Au1 F3 Lu2 O2 in R-3m by DFT-HSE06 → ΔE_f -3.18 eV atom⁻¹
C2 La2 N4 O1 in C2/c by DFT-r2SCAN → net spin moment 0.00 μB per atom
K3NaPd2Te4 in Pmm2 by DFT-r2SCAN → ΔE_f -0.91 eV atom⁻¹
In1 Ti3 in Fm-3m by DFT-r2SCAN → theoretical density 5.87 g/cc, E_hull (compound itself excluded from the hull) 55 meV per atom, E_coh 4.25 eV atom⁻¹, total DOS at the Fermi energy 0.84 per eV per atom
Na2Se in P-62m by DFT-r2SCAN → cell volume per atom 23.7 A^3/atom; vs lab value: Na2Se (Fm-3m): volume 26.31 Å³/atom (diffraction)
CaNiIn4 in Cmcm by DFT-r2SCAN → shear modulus 31 GPa, Young's modulus E 80 GPa
Ge1 S1 in R3m by DFT-HSE06 → computed band gap 0.62 eV; vs lab value: Ge1 S1 (Pnma): band gap 1.65 eV
Li1 Lu1 S2 in P-3m1 by r2SCAN+rVV10 → theoretical density 5.28 g/cc, E_hull (compound itself excluded from the hull) 47 meV per atom, E_coh 5.15 eV atom⁻¹
Lu3NiCu2Al3 in P-62m by DFT-r2SCAN → cell volume per atom 17.6 A^3/atom
Al1 B2 Cr1 O6 in R-3 by DFT-HSE06 → computed band gap 5.02 eV
Mn2 Pd1 in I4/mmm by DFT-r2SCAN → cell volume per atom 14.9 A^3/atom
Cd3 Cs2 Te4 in P42/mcm by r2SCAN+rVV10 → cell volume per atom 37.4 A^3/atom; vs lab value: Cd3 Cs2 Te4 (Ibam): volume 37.08 Å³/atom (diffraction)
Al6 Rh7 in R-3m by DFT-r2SCAN → theoretical density 8.44 g/cc, E_coh 5.60 eV atom⁻¹, total DOS at the Fermi energy 0.496 per eV per atom
Cl6 Fe1 K2 Li1 in Fm-3m by r2SCAN+U → net spin moment 0.00 μB per atom
Cs2 F6 Mg1 Pd1 in I4/mmm by DFT-HSE06 → computed band gap 3.87 eV
Ba2 Ni1 O6 W1 in Fm-3m by r2SCAN+U → shear modulus 76.8 GPa, Young's modulus E 196 GPa
O2 Ti1 in Pmmn by r2SCAN+rVV10 → cell volume per atom 11.0 A^3/atom; vs lab value: O2 Ti1 (P42/mnm): volume 10.39 Å³/atom (diffraction)
Cs2K2Ni3F10 in I4/mmm by r2SCAN+U → theoretical density 4.64 g/cc, E_hull (compound itself excluded from the hull) 43 meV per atom
Br4 Cl1 Lu1 Rb2 in Cmcm by DFT-PBE → ΔE_f -1.91 eV atom⁻¹
Li13 Sb3 Te2 in C2/m by DD-r2SCANH with spin-orbit coupling → minimum direct energy gap less the fundamental gap with the dielectric-dependent hybrid DD-r²SCANH 0.39 eV
GdRu4Sn4Sb2 in I-42m by DFT-r2SCAN → computed band gap 0.00 eV
K9Pb in P4/nmm by DFT-r2SCAN → ΔE_f 0.00 eV atom⁻¹
ordered Mg0.8Cd0.2S in R-3m by r2SCAN+rVV10 → cell volume per atom 18.0 A^3/atom
I1 La2 Os2 in P63/mmc by r2SCAN+rVV10 → ΔE_f -0.66 eV atom⁻¹